{"compound": "Ba2FeVO6", "space_group": "Pmm2", "method": "PBEsol", "lattice constant a [Å]": 3.878, "lattice constant b [Å]": 8.051, "lattice constant c [Å]": 3.983, "density [g/cm³]": 6.376, "mean distance to the nearest neighbour [Å]": 2.042, "shortest distance from V to its first shell of neighbours [Å]": 1.718}
{"compound": "AlB7N8", "space_group": "Imm2", "method": "PBE+D3(BJ)", "lattice constant a [Å]": 2.577, "lattice constant b [Å]": 25.98, "lattice constant c [Å]": 4.532, "density [g/cm³]": 2.350, "mean distance to the nearest neighbour [Å]": 1.477}
{"compound": "MnP-type PtSi", "method": "r2SCAN", "density of states within about 0.2 eV of the Fermi level [states/eV per atom]": 0.225}
{"compound": "TaBiSe4", "space_group": "No. 8", "method": "PBE+D3(BJ)", "theoretical band gap [eV]": 0.00}
{"compound": "antifluorite Li2Te", "space_group": "Fm-3m", "system": "at 0.5 GPa", "method": "PW91", "hole mass (harmonic mean over directions) [m_e]": 0.466}
{"compound": "Ga5SbAs6", "space_group": "No. 25", "system": "with the lattice vectors of Ga5AlAs6", "method": "PBE", "density of states within about 0.4 eV of the Fermi level [states/eV per atom]": 0.221}
{"compound": "BiFeSr2O6", "space_group": "No. 225", "method": "r2SCAN", "remark": "not the ground state", "largest spin moment on one atom [μB]": 2.942}
{"compound": "MnN2O6", "space_group": "No. 205", "system": "+2% strain along the [111] axis, no transverse cell relaxation", "method": "PBEsol", "remark": "doubtful", "mean electron effective mass [m_e]": 2.93}
{"compound": "ordered ReS1.5Se0.5", "space_group": "No. 164", "method": "LDA (VWN)", "density of states within about 0.4 eV of the Fermi level [states/eV per atom]": 0.844}
{"compound": "SnGeO3", "space_group": "No. 12", "system": "+1.5% (001) biaxial strain", "method": "r²SCAN+rVV10", "volume [Å³/atom]": 13.7}
{"compound": "Li2MgCr3O8", "space_group": "R-3m", "method": "PBE+U", "volume [Å³/atom]": 10.4}
{"compound": "AuLi2As", "space_group": "No. 225", "method": "LDA", "density [g/cm³]": 8.499, "mean distance to the nearest neighbour [Å]": 2.627, "lattice constant a [Å]": 6.067, "mean distance from the Au site to its 8 nearest neighbours [Å]": 2.627}
{"compound": "ordered SnS0.5Se0.5", "space_group": "No. 25", "system": "+2% (001) biaxial strain", "method": "r²SCAN+SOC", "energy relative to the unstrained cell [meV/atom]": 6.083, "mean in-plane stress, positive in tension [GPa]": 1.832}
{"compound": "ordered AgAlSe0.5S1.5", "space_group": "No. 5", "system": "+1.5% (001) biaxial strain", "method": "HSE06@PBE", "theoretical smallest direct gap [eV]": 2.788}
{"compound": "W3TiSi8", "space_group": "No. 71", "method": "PET-OMat-S (machine-learned potential)", "remark": "without LO-TO splitting", "highest zone-center phonon frequency [cm-1]": 404}
{"compound": "Cd3CuO4", "space_group": "C2/m", "method": "PBE+D3", "density of states within about 0.2 eV of the Fermi level [states/eV per atom]": 0.043, "spin polarisation near the Fermi level [%]": -79.01, "largest spin moment on one atom [μB]": 0.739}
{"compound": "SnO", "system": "two-dimensional crystal", "method": "MACE-MPA-0 (machine-learned potential)", "formation energy [eV/atom]": -1.35}
{"compound": "SnPbSSe", "space_group": "No. 25", "method": "PBE", "volume [Å³/atom]": 28.1}
{"compound": "ordered Sn0.5Ge0.5SSe", "space_group": "No. 164", "method": "PBE+D3(BJ)", "formation energy [eV/atom]": -0.34}
{"compound": "ordered In0.5Ga0.5S0.5Se0.5", "system": "two-dimensional crystal, biaxial in-plane strain ε = +0.5%", "method": "PBE0@PBE", "remark": "doubtful", "ionization energy [eV]": 6.80}
{"compound": "Ag", "measured": "volume 16.87 Å³/atom (diffraction)", "method": "LDA", "volume [Å³/atom]": 16.0}
{"compound": "ordered AlP0.6As0.4", "space_group": "No. 160", "method": "SevenNet-l3i5 (machine-learned potential)", "volume [Å³/atom]": 21.8}
{"compound": "C", "system": "two-dimensional crystal, biaxial in-plane strain ε = -1.6%", "method": "LCBOP (force field)", "lowest optical phonon at the zone centre (negative if imaginary) [cm⁻¹]": 805.3}
{"compound": "TaFePb2O6", "space_group": "No. 123", "method": "PET-OMat-S (machine-learned potential)", "remark": "not the ground state", "shear modulus (Hill average) [GPa]": 78.19, "Young's modulus (Hill average) [GPa]": 201.7, "elastic constant C11 [GPa]": 309.4, "elastic constant C12 [GPa]": 101.0, "elastic constant C13 [GPa]": 97.70, "elastic constant C33 [GPa]": 237.4}